Simulation summary

Task: estimate the MACE-MPA-0+D3(BJ) (machine-learned potential) result for ZrSnS4 [Imma].
Answer: VRH shear modulus G 24.80 GPa, isotropic Young's modulus in the Voigt–Reuss–Hill (VRH) scheme 64.03 GPa, ν_VRH 0.291, isotropic aggregate VP 4.548 km s⁻¹, aggregate shear-wave velocity VS 2.469 km s⁻¹ and elastic Debye temperature θD 288.3 K

Task: estimate the PET-MAD-S 1.6 (machine-learned potential) result for TiTaVMoSi8 [Pmm2].
Answer: VRH shear modulus G 72.07 GPa, isotropic Young's modulus in the Voigt–Reuss–Hill (VRH) scheme 186.5 GPa and max. Γ phonon freq. (computed cell) 465.3 1/cm

Task: estimate the MACE-MPA-0 (machine-learned potential) result for CaMgO4 [P21/c].
Answer: VRH shear modulus G 41.01 GPa, isotropic Young's modulus in the Voigt–Reuss–Hill (VRH) scheme 109.6 GPa, ν_VRH 0.336, isotropic aggregate VP 7.347 km s⁻¹, aggregate shear-wave velocity VS 3.652 km s⁻¹ and elastic Debye temperature θD 539.7 K

Q: What does MACE-MPA-0 (machine-learned potential) give for MgMn2Ir [Ama2] (remark: not the ground state)?
A: The VRH shear modulus G is 40.25 GPa, the isotropic Young's modulus in the Voigt–Reuss–Hill (VRH) scheme is 106.5 GPa, the ν_VRH is 0.323, the isotropic aggregate VP is 4.080 km s⁻¹, the aggregate shear-wave velocity VS is 2.085 km s⁻¹ and the elastic Debye temperature θD is 284.3 K.

Q: What does LDA give for CuAu-I Al0.5In0.5As?
A: The VRH shear modulus G is 34.28 GPa, the isotropic Young's modulus in the Voigt–Reuss–Hill (VRH) scheme is 87.96 GPa, the excess enthalpy over a mechanical mixture of F-43m InAs and F-43m AlAs is 9.863 meV per atom, the ν_VRH is 0.283, the isotropic aggregate VP is 4.839 km s⁻¹ and the aggregate shear-wave velocity VS is 2.662 km s⁻¹.

Q: What does SevenNet-0 (machine-learned potential) give for sphalerite-type CdSe?
A: The VRH shear modulus G is 12.88 GPa, the isotropic Young's modulus in the Voigt–Reuss–Hill (VRH) scheme is 35.28 GPa, the second-order elastic constant C11 is 55.57 GPa, the second-order elastic constant C12 is 39.67 GPa and the second-order elastic constant C44 is 17.81 GPa.
In experiments on CdSe (F-43m), the Young's modulus is 53 GPa (film, on GaSb (211)B substrate, nanoindentation). In experiments on CdSe (P63mc), the shear modulus is 15 GPa (polycrystal, 298 K).

Task: estimate the MACE-MPA-0 (machine-learned potential) result for Ni12Ge2AlSi [I4/mmm].
Answer: VRH shear modulus G 80.38 GPa, isotropic Young's modulus in the Voigt–Reuss–Hill (VRH) scheme 210.3 GPa, max. Γ phonon freq. (computed cell) 318.5 1/cm, excess enthalpy over a mechanical mixture of P4/mmm Ni6GeSi and P4/mmm Ni6GeAl 2.464 meV per atom, ν_VRH 0.308 and isotropic aggregate VP 5.886 km s⁻¹

Task: estimate the r2SCAN result for Ga2S3 [R-3c].
Answer: VRH shear modulus G 32.88 GPa, isotropic Young's modulus in the Voigt–Reuss–Hill (VRH) scheme 88.65 GPa, second-order elastic constant C11 160.3 GPa, second-order elastic constant C12 86.91 GPa, second-order elastic constant C13 53.35 GPa and second-order elastic constant C33 169.8 GPa

Task: estimate the rigid-ion Morse (force field) result for ScAlO3 [R3c].
Answer: VRH shear modulus G 106.2 GPa, isotropic Young's modulus in the Voigt–Reuss–Hill (VRH) scheme 272.8 GPa, second-order elastic constant C11 408.1 GPa, second-order elastic constant C12 170.7 GPa, second-order elastic constant C13 119.4 GPa and second-order elastic constant C33 302.4 GPa
In experiments on ScAlO3 (perovskite, Pnma), the shear modulus is 140 GPa (isotropic aggregate).

Q: What does PET-MAD-S 1.6 (machine-learned potential) give for Ga4SbP3 [P-43m]?
A: The VRH shear modulus G is 43.49 GPa, the isotropic Young's modulus in the Voigt–Reuss–Hill (VRH) scheme is 107.8 GPa, the excess enthalpy over a mechanical mixture of F-43m GaSb and F-43m GaP is 66.12 meV per atom, the ν_VRH is 0.239, the theoretical Vickers hardness (Hv, empirical model) is 6.567 GPa and the isotropic aggregate VP is 5.248 km s⁻¹.

Task: estimate the PBEsol result for GaAlSe3 [R3c].
Answer: VRH shear modulus G 31.65 GPa, isotropic Young's modulus in the Voigt–Reuss–Hill (VRH) scheme 83.61 GPa, second-order elastic constant C11 130.1 GPa, second-order elastic constant C12 63.04 GPa, second-order elastic constant C13 45.30 GPa and second-order elastic constant C33 133.2 GPa

Task: estimate the PBEsol result for L12 Pd3Au [Pm-3m].
Answer: VRH shear modulus G 54.88 GPa, isotropic Young's modulus in the Voigt–Reuss–Hill (VRH) scheme 150.7 GPa, ν_VRH 0.373, isotropic aggregate VP 4.371 km s⁻¹, aggregate shear-wave velocity VS 1.968 km s⁻¹ and elastic Debye temperature θD 267.2 K

Task: estimate the PET-MAD-S 1.6 (machine-learned potential) result for rock-salt CaSe [Fm-3m].
Answer: VRH shear modulus G 34.92 GPa, isotropic Young's modulus in the Voigt–Reuss–Hill (VRH) scheme 85.35 GPa, second-order elastic constant C11 112.8 GPa, second-order elastic constant C12 20.33 GPa, second-order elastic constant C44 28.91 GPa and ν_VRH 0.222

Task: estimate the PET-OMat-S (machine-learned potential) result for Fe3PtPd2 [P4/mmm].
Answer: VRH shear modulus G 79.74 GPa, isotropic Young's modulus in the Voigt–Reuss–Hill (VRH) scheme 204.1 GPa, second-order elastic constant C11 286.1 GPa, second-order elastic constant C12 38.11 GPa, second-order elastic constant C13 124.2 GPa and second-order elastic constant C33 252.8 GPa

Q: What does MACE-MPA-0+D3(BJ) (machine-learned potential) give for InAlN2 [Pmn21]?
A: The VRH shear modulus G is 71.68 GPa and the isotropic Young's modulus in the Voigt–Reuss–Hill (VRH) scheme is 185.0 GPa.

Q: What does LDA give for zinc-blende GaAs [F-43m]?
A: The VRH shear modulus G is 45.97 GPa, the isotropic Young's modulus in the Voigt–Reuss–Hill (VRH) scheme is 114.1 GPa, the second-order elastic constant C11 is 116.5 GPa, the second-order elastic constant C12 is 52.03 GPa, the second-order elastic constant C44 is 58.29 GPa and the ν_VRH is 0.241.
In experiments on GaAs (F-43m), the shear modulus is 46.6 GPa, the Young's modulus is 117 GPa, the C11 is 119 GPa (cubic, 298 K), the C12 is 53.8 GPa (cubic, single crystal), the C44 is 59.4 GPa (zinc blende, 300 K) and the Poisson's ratio is 0.24.

Q: What does MACE-MPA-0 (machine-learned potential) give for Ga2AsBr [Pmn21] (remark: doubtful: it relaxed to a cell whose proportions differ from the given one's by over 8%)?
A: The VRH shear modulus G is 10.51 GPa, the isotropic Young's modulus in the Voigt–Reuss–Hill (VRH) scheme is 27.12 GPa, the max. Γ phonon freq. (computed cell) is 234.3 1/cm, the ν_VRH is 0.290, the isotropic aggregate VP is 2.989 km s⁻¹ and the aggregate shear-wave velocity VS is 1.626 km s⁻¹.

Task: estimate the PET-MAD-S 1.6+D3(BJ) (machine-learned potential) result for BiSbSeTe2 [C2/m].
Answer: VRH shear modulus G 19.88 GPa and isotropic Young's modulus in the Voigt–Reuss–Hill (VRH) scheme 50.09 GPa

Task: estimate the PET-OMAD-S (machine-learned potential) result for Cd4MgZnSe2Te4 [P3m1].
Answer: VRH shear modulus G 14.79 GPa, isotropic Young's modulus in the Voigt–Reuss–Hill (VRH) scheme 39.83 GPa, second-order elastic constant C11 66.84 GPa, second-order elastic constant C12 33.12 GPa, second-order elastic constant C13 29.26 GPa and second-order elastic constant C33 71.96 GPa

Q: What does SevenNet-0 (machine-learned potential) give for Ti4NbC2N3 [R3m]?
A: The VRH shear modulus G is 140.5 GPa, the isotropic Young's modulus in the Voigt–Reuss–Hill (VRH) scheme is 362.8 GPa, the second-order elastic constant C11 is 466.0 GPa, the second-order elastic constant C12 is 188.1 GPa, the second-order elastic constant C13 is 216.9 GPa and the second-order elastic constant C33 is 430.9 GPa.

Task: estimate the PET-OMat-S (machine-learned potential) result for Co3PdGeSi3 [R3].
Answer: VRH shear modulus G 71.71 GPa, isotropic Young's modulus in the Voigt–Reuss–Hill (VRH) scheme 190.1 GPa, second-order elastic constant C11 276.6 GPa, second-order elastic constant C12 132.9 GPa, second-order elastic constant C13 129.0 GPa and second-order elastic constant C33 297.4 GPa

Task: estimate the SevenNet-0+D3(BJ) (machine-learned potential) result for Bi4S4I3Cl [Pm].
Answer: VRH shear modulus G 9.15 GPa, isotropic Young's modulus in the Voigt–Reuss–Hill (VRH) scheme 24.15 GPa, max. Γ phonon freq. (computed cell) 269.0 1/cm, excess enthalpy over a mechanical mixture of Pnma BiSCl and Pnma BiSI 6.652 meV per atom, ν_VRH 0.320 and isotropic aggregate VP 2.280 km s⁻¹

Task: estimate the MACE-MPA-0+D3(BJ) (machine-learned potential) result for Hf2ZrTi2S10 [C2].
Answer: VRH shear modulus G 26.07 GPa and isotropic Young's modulus in the Voigt–Reuss–Hill (VRH) scheme 65.35 GPa

Q: What does PET-OMat-S+D3(BJ) (machine-learned potential) give for ordered Hf0.5Zr0.5Cl4 [P2]?
A: The VRH shear modulus G is 6.08 GPa, the isotropic Young's modulus in the Voigt–Reuss–Hill (VRH) scheme is 15.47 GPa and the max. Γ phonon freq. (computed cell) is 392.7 1/cm.

Task: estimate the PBEsol result for HgTe [F-43m].
Answer: VRH shear modulus G 14.08 GPa, isotropic Young's modulus in the Voigt–Reuss–Hill (VRH) scheme 38.01 GPa, second-order elastic constant C11 52.56 GPa, second-order elastic constant C12 36.79 GPa, second-order elastic constant C44 20.76 GPa and ν_VRH 0.349
When it is measured, the shear modulus is 14.7 GPa, the Young's modulus is 39.4 GPa (290 K, Hill average from single-crystal stiffnesses), the C11 is 53.6 GPa (zinc blende, 300 K), the C12 is 35.8 GPa (zincblende, 300 K), the C44 is 20.4 GPa (single crystal, 290 K) and the Poisson's ratio is 0.344 (isotropic average of measured elastic constants).

Q: What does EAM (force field) give for PdNi2 [P-3m1]?
A: The VRH shear modulus G is 53.34 GPa, the isotropic Young's modulus in the Voigt–Reuss–Hill (VRH) scheme is 142.5 GPa, the second-order elastic constant C11 is 233.2 GPa, the second-order elastic constant C12 is 108.5 GPa, the second-order elastic constant C13 is 91.98 GPa and the second-order elastic constant C33 is 248.1 GPa.

Task: estimate the MACE-MPA-0 (machine-learned potential) result for Ni3CuAl4 [R-3m].
Answer: VRH shear modulus G 59.81 GPa, isotropic Young's modulus in the Voigt–Reuss–Hill (VRH) scheme 159.6 GPa, second-order elastic constant C11 276.1 GPa, second-order elastic constant C12 117.7 GPa, second-order elastic constant C13 88.70 GPa and second-order elastic constant C33 304.6 GPa

Task: estimate the PET-OMat-S (machine-learned potential) result for Sc2AlBP4 [Cm].
Answer: VRH shear modulus G 28.95 GPa, isotropic Young's modulus in the Voigt–Reuss–Hill (VRH) scheme 76.96 GPa, max. Γ phonon freq. (computed cell) 555.5 1/cm, ν_VRH 0.329, isotropic aggregate VP 6.479 km s⁻¹ and aggregate shear-wave velocity VS 3.270 km s⁻¹

Q: What does PET-OMAD-S (machine-learned potential) give for ordered Hf0.5Zr0.5Au2 [C2/m]?
A: The VRH shear modulus G is 38.67 GPa, the isotropic Young's modulus in the Voigt–Reuss–Hill (VRH) scheme is 107.3 GPa, the ν_VRH is 0.387, the isotropic aggregate VP is 3.598 km s⁻¹, the aggregate shear-wave velocity VS is 1.545 km s⁻¹ and the elastic Debye temperature θD is 198.1 K.

Task: estimate the SevenNet-l3i5 (machine-learned potential) result for V2CrFe [P4/mmm].
Answer: VRH shear modulus G 56.56 GPa, isotropic Young's modulus in the Voigt–Reuss–Hill (VRH) scheme 148.8 GPa, second-order elastic constant C11 251.2 GPa, second-order elastic constant C12 115.0 GPa, second-order elastic constant C13 83.39 GPa and second-order elastic constant C33 176.3 GPa

Q: What does PET-MAD-S 1.6 (machine-learned potential) give for Ga6N3P2As [P3m1]?
A: The VRH shear modulus G is 59.91 GPa, the isotropic Young's modulus in the Voigt–Reuss–Hill (VRH) scheme is 152.7 GPa, the second-order elastic constant C11 is 187.2 GPa, the second-order elastic constant C12 is 70.04 GPa, the second-order elastic constant C13 is 65.93 GPa and the second-order elastic constant C33 is 240.9 GPa.

Q: What does PBE give for NaLi2TlTe3 [P4/mmm]?
A: The VRH shear modulus G is 8.26 GPa, the isotropic Young's modulus in the Voigt–Reuss–Hill (VRH) scheme is 22.29 GPa and the max. Γ phonon freq. (computed cell) is 194.7 1/cm.